Q: What does HSE give for intermetallic Nb2V3Fe (R-3m) (+3% biaxial strain in the (0001) plane)?
A: The lowest optical phonon frequency at Γ (imaginary shown as negative) is 110.5 cm^-1.

Q: What does r²SCAN give for barium lead telluride (BaPb2Te3) (P-3m1) (remark: without LO-TO splitting)?
A: The top zone-centre optical mode is 121 cm^-1.

Q: What does GGA-PBEsol give for NaAuTe (F-43m)?
A: The arithmetic mean of the Voigt and Reuss shear moduli is 3.87 GPa, the isotropic Young's modulus in the Voigt–Reuss–Hill (VRH) scheme is 11.28 GPa, the elastic constant C11 is 58.31 GPa, the elastic constant C12 is 39.34 GPa, the elastic constant C44 is 1.90 GPa and the ν_VRH is 0.459.

Task: estimate the GGA-PBEsol result for magnesium zinc tin arsenide (MgZnSn2As4) (I-4).
Answer: transverse elastic wave velocity in the polycrystal 2.287 km s⁻¹ and Debye temperature (elastic) 255.9 K

Task: estimate the HISS result for intermetallic BaSr2Cd (I4/mmm) (on the lattice of BaSr2Zn).
Answer: calculated E_gap 0.00 eV

Task: estimate the GGA-PBEsol result for Cs2AcLaTeS3 (Pm).
Answer: mh* (harmonic average over directions) 0.614 m_0, arithmetic mean of the Voigt and Reuss shear moduli 18.08 GPa, isotropic Young's modulus in the Voigt–Reuss–Hill (VRH) scheme 45.83 GPa, ν_VRH 0.268 and longitudinal acoustic velocity (polycrystalline average) 3.360 km s⁻¹

Q: What does PET-MAD-S 1.6 (machine-learned potential) give for scandium gallium fluoride (ScGaF6) (R-3)?
A: The E_f is -3.60 eV/atom.

Task: estimate the r²SCAN result for cobalt platinum nickel silicide (CoPt2NiSi2) (R3m) (-0.75% biaxial strain in the (0001) plane).
Answer: lowest optical phonon frequency at Γ (imaginary shown as negative) 101.0 cm^-1

Task: estimate the PET-MAD-S 1.6+D3(BJ) (machine-learned potential) result for rubidium lithium cadmium telluride (RbLiCdTe2) (I-4m2).
Answer: elastic constant C44 7.88 GPa, ν_VRH 0.292, longitudinal acoustic velocity (polycrystalline average) 2.641 km s⁻¹, transverse elastic wave velocity in the polycrystal 1.433 km s⁻¹ and Debye temperature (elastic) 150.9 K

Task: estimate the r²SCAN+D3(BJ) result for AuS2I (C222_1).
Answer: average volume per atom 28.8 Å³ per atom

Q: What does SevenNet-0 (machine-learned potential) give for Mn2Fe2HfZrSi4 (C222) (+5.4% shear strain between [010] and [001]) (remark: doubtful: it relaxed to a cell whose proportions differ from the given one's by over 8%)?
A: The lowest optical phonon frequency at Γ (imaginary shown as negative) is 61.41 cm^-1.

Task: estimate the MACE-MPA-0 (machine-learned potential) result for Hf3MoCN3 (Amm2).
Answer: lowest optical phonon frequency at Γ (imaginary shown as negative) 76.17 cm^-1

Q: What does Stillinger-Weber (force field) give for cadmium zinc sulfide (Cd6ZnS7) (R3m)?
A: The lowest optical phonon frequency at Γ (imaginary shown as negative) is 37.93 cm^-1.

Task: estimate the HSE result for Ga3NAs2 (P3m1) (-1.2% biaxial strain in the (10-10) plane).
Answer: calculated E_gap 0.00 eV

Q: What does HSE give for Ga6P2As3Sb (P-4m2) (+2% biaxial strain in the (001) plane)?
A: The lowest optical phonon frequency at Γ (imaginary shown as negative) is 53.03 cm^-1.

Task: estimate the LDA result for Nb3Zn2In (P4/mmm) (remark: doubtful: it includes the strain energy of another functional's geometry).
Answer: E_f -0.04 eV/atom

Task: estimate the r²SCAN0+SOC result for Ba3BSbO3 (P6_3/mmc) (on the lattice of Sr3BSbO3).
Answer: calculated E_gap 2.82 eV

Task: estimate the r²SCAN result for intermetallic MgYPdCu (F-43m).
Answer: E_f -0.48 eV/atom

Task: estimate the GGA-PBEsol result for Sr4SeTeS2 (Cmmm).
Answer: bulk modulus B0 45 GPa

Q: What does GGA-PBEsol give for KInH2F4 (I422)?
A: The E_f is -1.97 eV/atom.

Task: estimate the r²SCAN result for intermetallic Mg2TiAl (F222).
Answer: average volume per atom 19.2 Å³ per atom

Task: estimate the PET-OMAD-S (machine-learned potential) result for ZnS (R3m).
Answer: average volume per atom 19.2 Å³ per atom
In the lab, ZnS (4-layer polytype, P63mc) shows a volume of 19.81 Å³/atom (diffraction).

Task: estimate the r²SCAN+SOC result for gold indium silver antimonide (Au2InAg2Sb) (P-4m2).
Answer: calculated E_gap 0.00 eV

Q: What does rVV10 give for SnSTe (C2/m)?
A: The average volume per atom is 29.4 Å³ per atom.

Q: What does PET-MAD-S 1.6 (machine-learned potential) give for hafnium tantalum niobium germanide (Hf2TaNbGe2) (P-4m2) (remark: without LO-TO splitting)?
A: The top zone-centre optical mode is 250 cm^-1.

Q: What does r²SCAN+D3(BJ) give for CdHe2TiF6 (Fm-3m) (remark: doubtful)?
A: The me* is 8.88 m_0.

Task: estimate the PET-MAD-S 1.6 (machine-learned potential) result for intermetallic CsCdBi (P4/nmm).
Answer: elastic constant C44 6.76 GPa, ν_VRH 0.254, longitudinal acoustic velocity (polycrystalline average) 2.089 km s⁻¹, transverse elastic wave velocity in the polycrystal 1.200 km s⁻¹ and Debye temperature (elastic) 117.0 K

Task: estimate the r²SCAN result for TlHfS2Cl (P2_1/m) (+3% uniaxial strain along [010]) (remark: without LO-TO splitting).
Answer: top zone-centre optical mode 330 cm^-1

Task: estimate the r²SCAN result for NaYSSe (R3m).
Answer: average volume per atom 24.0 Å³ per atom

Task: estimate the GGA-PBEsol result for intermetallic Ta2Rh (I4/mcm).
Answer: D(E) averaged from about 0.2 eV below to about 0.2 eV above EF 0.710 states/eV per atom, arithmetic mean of the Voigt and Reuss shear moduli 77.76 GPa, isotropic Young's modulus in the Voigt–Reuss–Hill (VRH) scheme 210.8 GPa, elastic constant C11 356.8 GPa, elastic constant C12 213.0 GPa and elastic constant C13 153.3 GPa

Task: estimate the GGA-PBEsol result for ordered Sr0.5Ca0.5O (R-3m).
Answer: Debye temperature (elastic) 520.3 K

Q: What does rVV10 give for LuClI2 (P21/m)?
A: The arithmetic mean of the Voigt and Reuss shear moduli is 8.43 GPa, the isotropic Young's modulus in the Voigt–Reuss–Hill (VRH) scheme is 21.97 GPa, the highest phonon frequency at q = 0 for the cell used in the calculation is 224.1 cm^-1 and the ν_VRH is 0.303.